{"compound": "Cu4In3Sn", "space_group": "Pmm2", "system": "neutral V_Cu (next to 2 Cu, 3 In and 4 Sn), 32-atom cell, from the pure elements", "method": "LDA", "remark": "doubtful: it includes the strain energy of another functional's geometry", "E_form [eV]": 0.47}
{"compound": "HfTi2Ru2NiGa2Al", "space_group": "Amm2", "method": "PBEsol", "formation energy per atom [eV atom⁻¹]": -0.58}
{"compound": "ordered MgIn4.5Ga0.5", "space_group": "P4/mmm", "system": "neutral Mg_i, 24-atom cell, from the pure elements", "method": "HSE06", "remark": "doubtful: it includes the strain energy of another functional's geometry", "E_form [eV]": 0.12}
{"compound": "Rb4HCl2Br", "space_group": "P2/m", "system": "neutral V_Cl (site 1 of 2), 32-atom cell, from the pure elements", "method": "PET-OMat-S (machine-learned potential)", "E_form [eV]": 4.56}
{"compound": "Pt2CuAl", "space_group": "P4/mmm", "system": "Rh_Cu, 1 in 8", "method": "HSE06", "DOS within ~0.4 eV of EF [states/eV per atom]": 0.241}
{"compound": "stannite CZGSe", "system": "Sn_Se, 1 in 16", "method": "LDA", "calculated energy gap between occupied and unoccupied states [eV]": 0.000}
{"compound": "V3Mo", "space_group": "Cmcm", "system": "(0 0 1) face, 8.6 Å film", "method": "PBEsol", "DOS within ~0.2 eV of EF [states/eV per atom]": 1.175}
{"compound": "NbW2CrN2", "space_group": "P4mm", "method": "r²SCAN", "volume per atom [Å³/atom]": 11.5}
{"compound": "palladium silicide (Pd2Si)", "space_group": "Fm-3m", "lab value": "Pd2Si (P-62m): formation enthalpy -240.2 kJ/mol", "method": "HSE06", "remark": "doubtful: it includes the strain energy of another functional's geometry", "formation energy per atom [eV atom⁻¹]": -0.74}
{"compound": "CaCu2O3", "space_group": "Pmmn", "system": "In_Ca, 1 in 8", "method": "PET-OMAD-S (machine-learned potential)", "energy of substitution [eV]": 3.19}
{"compound": "ZrSnSe4", "space_group": "Cmc2_1", "system": "P_Se (site 4 of 4), 1 in 24", "method": "PET-MAD-S 1.6+D3(BJ) (machine-learned potential)", "energy of substitution [eV]": 1.12}
{"compound": "SrPb2Te3", "space_group": "P-3m1", "method": "SOGGA", "lowest zone-centre optic mode frequency (negative when imaginary) [cm-1]": 47.60}
{"compound": "Ga2AlP2Sb", "space_group": "Cm", "system": "(0 1 0) face, 6.0 Å film", "method": "HSE06", "E_vac − E_VBM [eV]": 5.64}
{"compound": "SnAu2F8", "system": "Hg_Au in a sheet, 1 in 6", "method": "HSE06", "E_vac − E_CBM [eV]": 7.53}
{"compound": "TiNb3Ga2", "system": "(010) film, about 13 Å thick (on the ordered crystal's own axes), with Zn for the outermost Ga", "method": "PBEsol", "average nearest-neighbour interatomic distance [Å]": 2.690, "thickness d from the bottommost to the topmost atom [Å]": 10.58, "separation between a replacement atom and the closest atom in the rest of the thin film [Å]": 2.660}
{"compound": "Y5C", "space_group": "R-3m", "system": "neutral Y vacancy (site 3 of 3), 24-atom cell, Y-rich", "method": "LDA", "remark": "doubtful: it includes the strain energy of another functional's geometry", "E_form [eV]": 2.24}
{"compound": "WPd2Ag", "space_group": "P4/mmm", "system": "neutral Ag_Pd, 32-atom cell, from the pure elements", "method": "HSE06", "remark": "doubtful: it includes the strain energy of another functional's geometry", "E_form [eV]": 1.15}
{"compound": "Y2O2BrI", "space_group": "P4mm", "system": "sheet, 1 layer", "method": "HSE06+D3", "average nearest-neighbour interatomic distance [Å]": 2.572, "thickness d from the bottommost to the topmost atom [Å]": 5.793, "unit-cell edge length a [Å]": 3.862}
{"compound": "CrPS3Te", "system": "Co_Cr in a sheet, 1 in 6", "method": "PBEsol", "unit-cell edge length a [Å]": 7.419, "lattice constant b [Å]": 11.70, "thickness d from the bottommost to the topmost atom [Å]": 3.574, "⟨d⟩ from the doped site to its 8 NNs [Å]": 2.527, "change in the in-plane area per atom [%]": -0.709}
{"compound": "MnCoB2", "space_group": "Pmc2_1", "system": "neutral Mn_Co, 32-atom cell", "method": "BEEF-vdW", "DOS within ~0.4 eV of EF [states/eV per atom]": 0.644, "spin polarisation in the vicinity of the Fermi level [%]": -31.10, "M_tot per cell [μB]": 18.43, "maximum local spin moment [μB]": 1.937}
{"compound": "Ni2Zr3Ge4", "space_group": "C2/m", "system": "neutral V_Zr (8-fold site), 27-atom cell", "method": "PBEsol", "DOS within ~0.4 eV of EF [states/eV per atom]": 0.514}
{"compound": "In4BiTe3", "space_group": "I4/mmm", "system": "neutral V_In (next to 1 Bi and 5 Te), 32-atom cell", "method": "r²SCAN", "DOS within ~0.4 eV of EF [states/eV per atom]": 0.315}
{"compound": "ilmenite zinc metastannate", "lab value": "band gap 3.7 eV (powder, optical absorption)", "method": "r2SCAN0", "calculated widest band gap in the vicinity of the Fermi level [eV]": 4.743, "calculated energy gap between occupied and unoccupied states [eV]": 4.743}
{"compound": "CrGeO4", "space_group": "I4_1md", "system": "(1 1 0) face, 8.8 Å film", "method": "BEEF-vdW", "E_vac − EF [eV]": 6.98}
{"compound": "RbLaTl2Br6", "space_group": "R3", "system": "Sr_Rb, 1 in 4", "method": "r2SCAN+D3(BJ)", "energy of substitution [eV]": 0.52}
{"compound": "Mg3Y3PtPd2", "space_group": "P-62m", "system": "(10-10) surface, 12.6 Å film", "method": "r2SCAN+SOC", "remark": "doubtful: it includes the strain energy of another functional's geometry", "γ_surf [J m⁻²]": 1.22}
{"compound": "ordered LaCr2Si0.5Ge1.5C", "space_group": "I4mm", "method": "r²SCAN", "remark": "doubtful: it includes the strain energy of another functional's geometry", "formation energy per atom [eV atom⁻¹]": -0.38}
{"compound": "Si2Ge", "space_group": "P43212", "method": "PET-OMAD-S (machine-learned potential)", "formation energy per atom [eV atom⁻¹]": 0.15}
{"compound": "IrIn3", "space_group": "P4_2/mnm", "system": "Ge_In (8-fold site), 1 in 24", "method": "PBEsol", "energy of substitution [eV]": 0.66}
{"compound": "Cd2Hg3Zn2Te7", "space_group": "Cm", "system": "neutral V_Te (site 2 of 7), 42-atom cell", "method": "HISS", "calculated energy gap between occupied and unoccupied states [eV]": 0.575}
{"compound": "HfV3Ga2N2", "space_group": "P3m1", "method": "PBEsol+DMFT", "largest long-lived d-shell local moment in the paramagnetic state [μB]": 0.482, "instantaneous d-shell moment (maximum over sites) [μB]": 1.890}
{"compound": "CoAu5In4", "space_group": "Cm", "method": "PET-OMat-S (machine-learned potential)", "remark": "without LO-TO splitting", "highest-frequency Γ mode without LO–TO splitting [cm-1]": 179}